First-principles data

B3LYP gives Fe$_{2}$BP$_{3}$O$_{12}$ (space group P6$_{3}$/m) (structure optimized with r2SCAN+U) a theoretical E$_{g}$^dir of 4.10 eV.

r2SCAN predicts that trippkeite (copper(II) metaarsenite) has an atomisation energy per atom of 4.13 eV per atom.

OFR2 gives Ga$_{3}$Co (space group P4$_{2}$/mnm) a magnetic moment per atom of 0.00 μB/atom.

PBE predicts that PtLa (space group Cmcm) has a cell volume per atom of 25.6 Å³ per atom.

PBEsol predicts that Mn5Si3-type Zr$_{5}$Si$_{3}$ has an a-axis lattice constant of 7.933 Å and a cell parameter along the c axis of 5.510 Å. In the lab, it shows a = 7.886 Å (hexagonal).

revPBE gives scheelite zirconium germanate a cell volume per atom of 10.9 Å³ per atom. In the lab, ZrGeO4 (I41/a) shows a volume of 10.41 Å³/atom (diffraction).

optB88-vdW predicts that eitelite Na$_{2}$MgC$_{2}$O$_{6}$ has a rigidity modulus μ of the isotropic aggregate of 40.0 GPa, an E (polycrystalline average) of 102 GPa, a ν (polycrystalline) of 0.272, a second-order elastic constant C$_{11}$ of 180 GPa, a second-order elastic constant C$_{12}$ of 47.6 GPa and a second-order elastic constant C$_{13}$ of 33.7 GPa.

r²SCAN+rVV10 gives ilmenite (ferrous titanate) an atomisation energy per atom of 6.27 eV per atom.

MS2 predicts that tellurium-I has a cell volume per atom of 32.6 Å³ per atom. In experiments on it, the volume is 33.99 Å³/atom (diffraction).

r²SCAN+rVV10 gives wurtzite cadmium sulphide a static dielectric constant ε$_{0}$ of 8.8. Experiment gives it a static permittivity of 9.53 (300 K, for longitudinal acoustic mode).

revPBE+D3 gives fluorite cadmium(II) fluoride a bulk modulus B of 92 GPa. As measured, it has a bulk modulus of 106 GPa.

revTPSS predicts that Ag (elemental silver) has a second-order elastic constant C$_{33}$ of 151 GPa, a second-order elastic constant C$_{44}$ of 60.8 GPa and a second-order elastic constant C$_{66}$ of 60.8 GPa. In the lab, Ag (Fm-3m) shows a C44 of 46.12 GPa (300 K, adiabatic).

HSE06+D3 gives AuCu3-type uranium trialuminide (remark: in its own antiferromagnetic order) a magnetic moment per atom of 0.00 μB/atom.

LAK predicts that antifluorite sodium telluride has an a-axis lattice constant of 7.276 Å. As measured, it has a = 7.31 Å (fluorite, X-ray diffraction).

optB88-vdW predicts that Be (beryllium) (space group P6$_{3}$/mmc) has a second-order elastic constant C$_{33}$ of 375 GPa, a second-order elastic constant C$_{44}$ of 167 GPa and a second-order elastic constant C$_{66}$ of 139 GPa. In the lab, Be (P63/mmc) shows a C33 of 340.8 GPa (hexagonal), a C44 of 162.5 GPa (hcp, single crystal) and a C66 of 132.8 GPa (hcp, 300 K).

PBE0 predicts that La$_{2}$O$_{2}$(SO$_{4}$) (lanthanum oxysulfate) (space group C2/c) has a Debye temperature θ$_{D}$ of 380 K. Measurements on it find a Debye temperature of 360 K (powder, calorimetric, common value for Y, La and Eu compounds, +/-50 K, heat-pulse calorimetry).

optB88-vdW gives Ru$_{2}$USi$_{2}$ (space group I4/mmm) a heat of formation of -0.62 eV per atom.

vdW-DF-cx gives tetradymite-type Sb2Te2Se (space group R-3m) a longitudinal wave velocity v$_{l}$ of 3.30 km s⁻¹, a transverse sound speed c$_{T}$ of 1.93 km s⁻¹ and a Debye temperature θ$_{D}$ of 198 K.

HSE06+D3 gives FeB-type zirconium monosilicide a heat of formation of -1.16 eV per atom. In experiments on it, the formation enthalpy is -35 kcal/mol (B27 orthorhombic).

r2SCAN gives cubic barium tin oxide a longitudinal wave velocity v$_{l}$ of 6.42 km s⁻¹, a transverse sound speed c$_{T}$ of 3.79 km s⁻¹ and a Debye temperature θ$_{D}$ of 517 K. As measured, BaSnO3 (Pm-3m) has a longitudinal speed of sound of 6150 m/s (cubic, single crystal, 298 K, flux-grown), a transverse speed of sound of 3.82 km/s (polycrystal, 95% dense, 295 K, ultrasonic pulse-echo) and a Debye temperature of 497 K (cubic, single crystal, calorimetric).

r2SCAN predicts that Ru2Ge3 (space group P-4c2) has a heat of formation of -0.32 eV per atom.

HSE06, corrected for spin-orbit coupling predicts that BaCuTeF (space group P4/nmm) has a heat of formation of -2.13 eV per atom.

rVV10 predicts that Ta4AlC3 (space group P63/mmc) (remark: without LO-TO splitting) has a top zone-centre optical mode of 688 cm⁻¹. As measured, Ta4AlC3 (P63/mmc) has a highest zone-centre phonon of 685 cm⁻¹ (α, highest Raman-active mode, E1g, Raman spectroscopy).

r²SCAN0 predicts that Cs2Hg6S7 (space group P42nm) has an a-axis lattice constant of 14.083 Å and a cell parameter along the c axis of 4.189 Å. In the lab, it shows a = 13.958, c = 4.159 Å (tetragonal).

r²SCANh gives Bi$_{2}$MnTe$_{4}$ (manganese bismuth telluride) (space group R$\bar{3}$m) a theoretical bandgap energy of 1.49 eV. Measurements on it find a band gap of 0.17 eV (single crystal, 30 K, infrared interband onset).

PBE+D3 gives bismuthinite (Bi2S3) (space group Pnma) a static dielectric constant ε$_{0}$ of 67.6. Experimentally, it has a static permittivity of 100 (single crystal).

optB86b-vdW predicts that zinc-blende BP (space group F-43m) has an ω$_{TO}$(Γ) of 801 cm⁻¹. Measurements on it find a zone-centre TO phonon of 799 cm⁻¹ (zincblende, 298 K, Raman scattering).

BLYP gives orthorhombic bismuth tantalate an electronic contribution to the dielectric constant of 5.57.

vdW-DF-cx gives CeCu2Si2 (space group I4/mmm) a second-order elastic constant C$_{33}$ of 201 GPa, a second-order elastic constant C$_{44}$ of 93.8 GPa and a second-order elastic constant C$_{66}$ of 71.8 GPa.

vdW-DF-cx predicts that hexagonal GaInO$_{3}$ has a theoretical bandgap energy of 1.52 eV. When GaInO3 (β-Ga2O3 type, C2/m) is measured, the band gap is 3.3 eV (approximate).

vdW-DF-cx gives Rb$_{2}$CO$_{3}$ (rubidium carbonate) (space group P2$_{1}$/c) a cell volume per atom of 17.8 Å³ per atom. When Rb2CO3 (P21/c) is measured, the volume is 17.97 Å³/atom (diffraction).

PBEsol-1/2 predicts that Tl2BiP2S7 (space group C2/c) (on the r2SCAN+rVV10 structure) has a theoretical bandgap energy of 2.85 eV.